First-principles data

DFT-LDA run on WHfTe₃S (Cm) (remark: doubtful: it includes the strain energy of another functional's geometry) finished: energy of mixing from WHfTe4 and WHfS4 in the Cm structure = 25.51 meV/atom
SevenNet-l3i5+D3(BJ) (machine-learned potential) run on YLuNb2O8 (P2), neutral Nb vacancy (site 2 of 2), 24-atom cell, from the pure elements finished: defect formation energy = 16.28 eV
DFT (PBEsol) run on Ca₂Mg₃Ag (P6₃/mmc), (101̄0) face, 15.8-Å-thick slab finished: work function = 3.16 eV
r2SCAN meta-GGA run on Sc₂ZnSnN₄ (Pm), neutral point defect V(N) (next to 3 Sc and 1 Sn), 32-atom simulation cell, with respect to the elemental phases finished: defect formation energy = 2.98 eV
r2SCAN meta-GGA run on Na₂ZnSiSe₄ (I4̄), (1 0 0) face, 16.6-Å-thick slab finished: electron affinity = 3.26 eV
r²SCAN+D3(BJ)-ATM run on Y4AlCl5 (C2/m), (010) surface, 3.7 Å film finished: electron affinity = 2.81 eV
HISS run on NbS₂ (niobium(IV) sulfide) (R3m), sheet, number of layers: 4 finished: calculated band gap = 0.00 eV [experiment: bulk NbS2 (P63/mmc): band gap = 0 eV (a metal, no gap)]
MACE-MPA-0 (machine-learned potential) run on SrRh₂O₆ (P3̄1m) finished: volume = 14.4 Å³ per atom
r2SCAN meta-GGA run on Rh₂Pt (Pnma), (1 0 0) face, 5.4-Å-thick slab finished: work function = 4.96 eV
DFT (PBEsol) run on YNbO4 (P2/c), (010) surface, 16.2 Å film finished: ionization potential = 7.07 eV
DFT (PBEsol) run on Mg4Rh2AuCu (R-3m), In substituting for Mg (14-fold site), 1 in 16 finished: density of states within about 0.4 eV of the Fermi level = 0.389 states/eV per atom
DFT (PBEsol) run on MnRh₅ (P4/mmm), neutral point defect V(Mn), 48-atom simulation cell finished: density of states within about 0.4 eV of the Fermi level = 1.206 states/eV per atom, spin polarisation near the Fermi level = 1.82 %, net spin moment of the cell = 2.602 μB, largest spin moment on one atom = 2.679 μB
EAM (force field) run on AgCu5 (Cmmm) finished: bulk modulus = 144 GPa
PET-MAD-S 1.6 (machine-learned potential) run on RbAgInCl6 (C2), neutral In interstitial, 27-atom cell, from the pure elements finished: defect formation energy = -5.14 eV
r2SCAN meta-GGA run on Ni2ZrGe2 (P4/nmm), (100) surface, 3.8 Å film finished: surface energy = 1.46 J/m²
r2SCAN meta-GGA run on MgLa₄N (P1̄), point defect C(N), 1 of 6 replaced finished: substitution energy = 2.41 eV
DFT-LDA run on Cs₂VCl₄Br₂ (I4/mmm), (1 0 0) face, 11.0-Å-thick slab (remark: doubtful: it includes the strain energy of another functional's geometry) finished: surface energy = 0.20 J/m²
TM run on Ti₂WAl (Fm3̄m) (remark: doubtful: the average over energy may be far from the value at the Fermi level itself, and can even change the other way) finished: density of states within about 0.4 eV of the Fermi level = 0.664 states/eV per atom
r2SCAN meta-GGA run on Sr₃Nb₂O₇ (I4/mmm), neutral point defect Nbᵢ, 24-atom simulation cell finished: density of states within about 0.4 eV of the Fermi level = 0.358 states/eV per atom
r²SCAN+SOC run on Ca₂YAu₃ (Cmmm), neutral point defect Au(Y), 24-atom simulation cell, with respect to the elemental phases (remark: doubtful: it includes the strain energy of another functional's geometry) finished: defect formation energy = 0.73 eV
DFT (PBEsol) run on BaCu₂Se₂ (Pnma), (0 0 1) face, 21.3-Å-thick slab finished: electron affinity = 2.30 eV
r2SCAN meta-GGA run on PdAl₅ (I4/mcm), point defect In(Pd), 1 of 8 replaced finished: density of states within about 0.4 eV of the Fermi level = 0.248 states/eV per atom
MACE-MPA-0 (machine-learned potential) run on TaTi₄Pt₃ (Cmmm) (remark: doubtful: it relaxed to a cell whose proportions differ from the given one's by over 8%) finished: highest zone-centre vibration of the computed cell = 226.1 cm⁻¹, energy of mixing from Ta5Pt3 and Ti5Pt3 in the Cmmm structure = -11.21 meV/atom
r2SCAN meta-GGA run on Mg4Ag3Ga (P4/mmm), Zn substituting for Ag (site 2 of 2), 1 in 12 (remark: doubtful) finished: substitution energy = 0.41 eV
MACE-MPA-0 (machine-learned potential) run on Ir3Si (I4/mcm), Hf substituting for Ir (13-fold site), 1 in 24 finished: substitution energy = -1.52 eV
HSE06 hybrid DFT run on ScRh₆Ga₅ (Cmmm), (0 1 0) face, 6.4-Å-thick slab finished: density of states within about 0.2 eV of the Fermi level = 0.401 states/eV per atom
revTPSS run on NbRh2Pd (P4/mmm) finished: density of states within about 0.4 eV of the Fermi level = 0.644 states/eV per atom
DFT (PBEsol) run on ScHf₂Ir₉ (P4/mmm), neutral point defect V(Ir) (site 1 of 4), 24-atom simulation cell finished: density of states within about 0.4 eV of the Fermi level = 0.844 states/eV per atom
r²SCAN+rVV10 run on Rh (elemental rhodium) (Fm3̄m), neutral point defect Hᵢ, 27-atom simulation cell finished: density of states within about 0.4 eV of the Fermi level = 1.324 states/eV per atom
SevenNet-l3i5 (machine-learned potential) run on CsAgBr₂Cl (I4/mmm), neutral point defect Br(Ag) (4-fold site), 30-atom simulation cell, with respect to the elemental phases finished: defect formation energy = 0.88 eV
TM run on PdAl₂ (Fm3̄m), point defect Ru(Pd), 1 of 16 replaced (remark: doubtful: it includes the strain energy of another functional's geometry) finished: substitution energy = 1.02 eV
vdW-DF-cx run on Na2H6PtO6 (P-3), sheet, 1 layer finished: ionization potential = 4.99 eV